compound  space group  system  theory  remark  result  measured
trigonal ordered In0.25Ga0.625Al0.125P  P3m1, no. 156  +1% strain applied along the [1-100] axis  PBEsol+D3  -  computed smallest direct gap 0.628 eV  -
rocksalt ZrN  -  -  PBEsol  doubtful  G_Hill 161.9 GPa; elastic modulus C11 589.5 GPa; isotropic Poisson ratio (VRH) 0.250; polycrystalline longitudinal sound velocity 8.104 km/s; speed of sound (shear waves, polycrystal) 4.679 km/s; θ_D^el 679.1 K  shear modulus = 153 GPa (rock salt, average shear modulus), C11 = 471 GPa (rock salt), Poisson's ratio = 0.25, Debye temperature = 515 K (B1, calorimetric, computed per mole of metal atoms, not per mole of all atoms, low-temperature specific heat)
tetragonal PbPdAg2O4  I-4m2, no. 119  -  PBEsol  -  heat of formation -0.36 eV/atom  -
monoclinic ordered Sc0.875In0.125N  P2/m, no. 10  -  PBE  -  cell volume per atom 11.7 Å³/atom  -
Sr2ScNbO6  Amm2  -  PBEsol  -  computed smallest direct gap 1.725 eV  -
cubic TaAlBa2O6  Fm-3m, no. 225  -  PBE  without LO-TO splitting  highest phonon wavenumber at q = 0 (without LO–TO splitting) 749 1/cm  -
alpha-GaLiO2  -  +2.4% strain applied along the [11-20] axis  MACE-MPA-0+D3(BJ) (machine-learned potential)  -  cell volume per atom 8.9 Å³/atom  unstrained GaLiO2 (Pna21): volume = 10.75 Å³/atom (diffraction)
CuPt-ordered InP0.5As0.5  R3m, no. 160  -  PBE+D3  -  cell volume per atom 27.6 Å³/atom  -
CuPt-ordered GaAs0.5Sb0.5  R3m, no. 160  -  PBE  -  heat of formation -0.23 eV/atom  -
TiMoS5  Pm  -  PBE  -  cell volume per atom 23.2 Å³/atom  -
tetragonal WVO5  I4mm, no. 107  at 3 GPa  PBE  -  cell parameter a 5.114 Å; lattice parameter c 8.848 Å; density 4.518 g/cm3; average nearest-neighbor distance 1.816 Å; shortest V–X distance (X in the first shell) 1.786 Å; d_max from V to its first coordination shell 1.831 Å  -
orthorhombic In7Au4Sb  Amm2, no. 38  -  PBE  -  N(E) within ~0.4 eV of E_F 0.323 states/eV per atom  -
beta-cristobalite SiO2  Fd-3m, no. 227  -  r²SCAN+D3(BJ)  -  conduction-band effective mass 0.60 m_e  SiO2 (amorphous): electron mass = 0.5 m_e (film, tunnelling effective mass, thermally grown thin oxide, Fowler-Nordheim tunnelling)
tetragonal MnTiSr2O6  P4/mmm, no. 123  -  PET-OMat-S (machine-learned potential)  not the ground state; without LO-TO splitting  highest phonon wavenumber at q = 0 (without LO–TO splitting) 656 1/cm  -
monoclinic ordered ZnGeAs0.5P1.5  C2, no. 5  at 1.5 GPa  r2SCAN  -  directionally averaged hole effective mass (harmonic mean) 0.214 m_e  -
trigonal SnGe2S3  P3m1, no. 156  -  SevenNet-l3i5 (machine-learned potential)  doubtful: it relaxed to a cell whose proportions differ from the given one's by over 8%  K_0 25 GPa  -